Computed values

triclinic Sn6H16O4P2 (P-1, no. 2) (-0.75% equibiaxial strain in (100)) was studied in HSE06+D3, where its volume equals 16.2 Å^3/atom.
Within DFT (r2SCAN), monoclinic SnGa4S7 (Pc, no. 7) (-1% equibiaxial strain in (001)) is found to have a volume of 23.0 Å^3/atom. When unstrained SnGa4S7 (Pc) is measured, the volume is 22.91 Å³/atom (293 K, diffraction).